We ran rev-vdW-DF2 on orthorhombic CaZrO$_{3}$ (Pnma) and found that its G (polycrystalline average) is 89.5 GPa, its polycrystalline Young's modulus E is 226 GPa, its isotropic Poisson's ratio is 0.260, its elastic stiffness c11 is 299 GPa, its elastic stiffness c12 is 87.2 GPa and its elastic stiffness c13 is 114 GPa. Measurements on it find a Young's modulus of 180 GPa (ceramic).
When CsYZnSe3 (Cmcm) (on the r2SCAN+rVV10 structure) is calculated with QSGW, the computed E$_{g}$ (direct) is 4.38 eV. Experimentally, it has a band gap of 2.29 eV ((001) face, optical).
We ran BLYP on LiCaAlF$_{6}$ (P$\bar{3}$1c) and found that its G (polycrystalline average) is 35.0 GPa, its polycrystalline Young's modulus E is 88.8 GPa, its isotropic Poisson's ratio is 0.268, its elastic stiffness c11 is 109 GPa, its elastic stiffness c12 is 38.5 GPa and its elastic stiffness c13 is 45.0 GPa. In the lab, it shows a Young's modulus of 96 GPa.
We ran r²SCAN on YCu$_{2}$ (Imma) and found that its elastic stiffness c33 is 122 GPa, its elastic stiffness c44 is 12.2 GPa and its elastic stiffness c66 is 12.5 GPa.
We ran GGA-PBE on ZrSiO$_{4}$ (I4$_{1}$/amd) and found that its V/N is 11 Å³/atom. Measurements on it find a volume of 10.90 Å³/atom (diffraction).
When NaH3Se2O6 (P21/c) (on the r2SCAN structure) is calculated with G0W0@HSE06, the computed E$_{g}$ (direct) is 7.94 eV. In experiments on NaH3Se2O6 (P21/c), the optical gap is 4.95 eV (α, single crystal, 293 K, optical absorption edge).
We ran optB88-vdW on chalcopyrite CdSiP$_{2}$ and found that its G (polycrystalline average) is 39.0 GPa, its polycrystalline Young's modulus E is 99.8 GPa, its isotropic Poisson's ratio is 0.280, its elastic stiffness c11 is 116 GPa, its elastic stiffness c12 is 54.5 GPa and its elastic stiffness c13 is 60.5 GPa.
We ran HSE06+D3 on Ni3(BO3)2 (Pnnm) (remark: D3 may have made this false) and found that its spin contribution to the Ni magnetic moment is 1.72 μB.
We ran LC-ωPBE on SrCu2O2 (I41/amd) (on the r2SCAN structure) and found that its computed VBM–CBM gap is 7.7 eV. In the lab, it shows an optical gap of 3.3 eV (tetragonal, direct, approximate).
When Fe3Si (Fm-3m) is calculated with revTPSS, the G (polycrystalline average) is 117 GPa, the polycrystalline Young's modulus E is 303 GPa, the isotropic Poisson's ratio is 0.290, the elastic stiffness c11 is 326 GPa, the elastic stiffness c12 is 197 GPa and the elastic stiffness c13 is 197 GPa. Measurements on it find a shear modulus of 88 GPa (experimental value quoted from Rausch and Kayser), a Young's modulus of 203.07 GPa, a C11 of 232 GPa (single crystal, 293 K, ultrasonic) and a C12 of 156 GPa (single crystal, 293 K, ultrasonic).
When B1 LiCl (with r2SCAN cell and atomic positions) is calculated with DD-RSH-CAM, the computed E$_{g}$ (direct) is 9.72 eV. In the lab, it shows a band gap of 9.4 eV (rock salt, mostly low-temperature values).
We ran G0W0@HSE06 on melilite-type Sr$_{2}$CdGe$_{2}$OS$_{6}$ (with r2SCAN cell and atomic positions) and found that its computed E$_{g}$ (direct) is 4.61 eV. In the lab, it shows a band gap of 3.62 eV (tetragonal).
We ran B3LYP on 1T-TiSe$_{2}$ (remark: it relaxed far from the starting structure) and found that its computed E$_{g}$ (direct) is 0.90 eV. Measurements on TiSe2 (P-3c1) find a band gap of 0.15 eV (film, 1 layer, 10 K, ARPES).
We ran vdW-DF3-opt2 on α-SnSe (Pnma) and found that its G (polycrystalline average) is 19.6 GPa, its polycrystalline Young's modulus E is 48.7 GPa, its isotropic Poisson's ratio is 0.245, its elastic stiffness c11 is 63.5 GPa, its elastic stiffness c12 is 11.7 GPa and its elastic stiffness c13 is 14.9 GPa. In the lab, it shows a shear modulus of 16 GPa (α), a Young's modulus of 39 GPa (α) and a Poisson's ratio of 0.37 (ultrasonic pulse echo).
When alpha-ZrPt is calculated with BEEF-vdW, the a is 3.442 angstrom, the lattice constant b is 10.449 angstrom and the unit-cell parameter c is 4.347 angstrom.
When magnetite (Fe$_{3}$O$_{4}$) (Fd$\bar{3}$m) is calculated with r²SCAN+rVV10, the spin contribution to the Fe magnetic moment is 3.61 μB. Experimentally, it has an ordered moment of 3.6 μB (single crystal, for Fe, 298 K, B (octahedral) site, possibly 1.2% Ti, room temperature uncertain).
We ran r²SCAN on C14 TaFe$_{2}$ and found that its formation energy from the elements is -0.1 eV atom⁻¹. As measured, it has a formation enthalpy of -57.8 kJ/mol.
We ran GGA-PBE on Fe$_{2}$P (P$\bar{6}$2m) and found that its bulk modulus B$_{0}$ is 219 GPa. In the lab, Fe2P (P-62m) shows a bulk modulus of 165 GPa (powder).
We ran B3LYP on cubic Y$_{2}$O$_{3}$ and found that its elastic stiffness c33 is 219 GPa, its elastic stiffness c44 is 75.0 GPa and its elastic stiffness c66 is 75.0 GPa. Experiment gives Y2O3 (Ia-3) a C44 of 74.6 GPa (single crystal, 295 K, Brillouin spectroscopy).
We ran DFT-LDA on ThOTe (P4/nmm) and found that its a is 4.079 angstrom and its unit-cell parameter c is 7.433 angstrom. In the lab, it shows a = 4.12, c = 7.56 Å (PbFCl type, X-ray diffraction).
When cubic EuF$_{2}$ is calculated with r²SCAN, the atomisation energy per atom is 5.39 eV atom⁻¹.
When zinc-blende InSb (F-43m) is calculated with BLYP, the a is 6.785 angstrom. Experimentally, InSb (F-43m) has a = 6.479 Å (298 K).
We ran PET-OMATPES (a learned potential that was trained on r²SCAN), at its own relaxed structure and not DFT's on B2 ScRh (Pm-3m) and found that its formation energy from the elements is -1.1 eV atom⁻¹. In the lab, ScRh (Pm-3m) shows a formation enthalpy of -189 kJ/mol.
When antifluorite Be$_{2}$B is calculated with optB86b-vdW, the a is 4.570 angstrom. Experiment gives it a = 4.661 Å (fluorite type).